Ni3Si in Fm-3m | MACE-MPA-0 (machine-learned potential) | E_form: -0.36 eV/atom; vs measured: Ni3Si (L12, Pm-3m): formation enthalpy = -148.5 kJ/mol
monoclinic AlGaS3 in Cc | DFT (PBEsol) | static relative permittivity: 9.6
rhombohedral CTa2Zn in R-3m | DFT (r2SCAN) | e-ph resistivity at 300 K (I ∥ ab): 34.55 μΩ·cm | e-ph resistivity at 300 K (I ∥ c): 25.65 μΩ·cm | electron-phonon coupling constant λ: 0.264 | mean free path le of conduction electrons at 300 K: 10.72 nm
3R-tantalum disulfide | rVV10 | volume per atom: 20.0 Å^3/atom; vs measured: TaS2 (Fmm2): volume = 35.06 Å³/atom (diffraction)
rhombohedral CuPdSr2 in R3m | MACE-MPA-0 (machine-learned potential) | VRH shear modulus G: 10.01 GPa | modulus of elasticity (Hill average): 25.79 GPa | elastic constant C11: 48.07 GPa | elastic constant C12: 23.90 GPa | elastic constant C13: 6.87 GPa | elastic constant C33: 26.66 GPa
rhombohedral AlAuS2 in R-3m, ε_biax = +2% in the (0001) plane | PBEsol+D3(BJ) | theoretical minimum vertical band gap: 2.050 eV
trigonal Hf3S3SeTe2 in P31m, +2.25% shear deformation between [11-20] and [0001] | r2SCAN+D3(BJ) | energy relative to the unstrained structure: 0.362 meV per atom | tangential stress: 0.193 GPa
trigonal ordered PtS1.25Te0.75 in P3m1 | hybrid DFT (HSE06) (remark: doubtful: it includes the strain energy of another functional's geometry) | E_form: -0.37 eV/atom
monoclinic Cs2HgPbS4 in C2 | AK13 | average electronic part of the relative permittivity: 4.454 | static refractive index n(0) averaged over directions: 2.111
tetragonal rutile vanadium dioxide | PET-OMat-S (machine-learned potential) (remark: doubtful: it relaxed to a cell whose proportions differ from the given one's by over 8%; without LO-TO splitting) | highest phonon wavenumber at q = 0 (without LO–TO splitting): 770 cm^-1; vs measured: VO2 (low-temperature phase, P21/c): highest zone-centre phonon = 710 cm⁻¹ (infrared-active, E perpendicular to a_m, infrared spectroscopy)
triclinic ordered Si0.5Sn0.125Ge0.375 in P1 | GFN1-xTB (tight binding) | volume per atom: 23.8 Å^3/atom
orthorhombic BaO4SnSr in Cmcm | hybrid DFT (HSE06) | volume per atom: 15.6 Å^3/atom
rhombohedral AgAu3Zn4 in R-3m, at a pressure of 5 GPa | DFT (r2SCAN) | ΔV/V: -3.523 %
tetragonal BrCs2HfI5 in I4mm | AM05 (remark: doubtful) | average electron effective mass: 1.13 m_e
orthorhombic AuSnTiZn in Pmmm | DFT (r2SCAN) (remark: without LO-TO splitting) | highest phonon wavenumber at q = 0 (without LO–TO splitting): 253 cm^-1
trigonal AlCl6Cs2Li in P-3m1 | PET-OMat-S (machine-learned potential) | lowest zone-center optical phonon frequency (negative if imaginary): 33.96 cm^-1
monoclinic Ni4SbZn in C2/m | DFT-LDA | E_form: -0.09 eV/atom
W3Ta in Pmm2 | EAM (force field) (remark: without LO-TO splitting) | highest phonon wavenumber at q = 0 (without LO–TO splitting): 272 cm^-1
hexagonal boron nitride | rev-vdW-DF2 | volume per atom: 8.9 Å^3/atom; vs measured: volume = 9.04 Å³/atom (diffraction)
Ga7As5Sb2 in I-4m2 | DFT (r2SCAN) (remark: without LO-TO splitting) | highest phonon wavenumber at q = 0 (without LO–TO splitting): 269 cm^-1
trigonal BiBr6CdIn in P312 | PET-OMAD-S (machine-learned potential) | VRH shear modulus G: 5.13 GPa | modulus of elasticity (Hill average): 14.02 GPa | elastic constant C11: 29.31 GPa | elastic constant C12: 18.06 GPa | elastic constant C13: 13.50 GPa | elastic constant C33: 18.00 GPa
monoclinic BGaInSb3 in Cc | DFT (PBEsol) | E_form: 0.14 eV/atom
BaCu4Sb2 in Cmmm | DFT (r2SCAN) | N(E) within ~0.2 eV of EF: 0.374 states/eV per atom
alpha-germanium telluride in R3m, ε_biax = +1% in the (0001) plane | mBEEF (remark: doubtful: the cell may not be fully relaxed) | theoretical minimum vertical band gap: 0.674 eV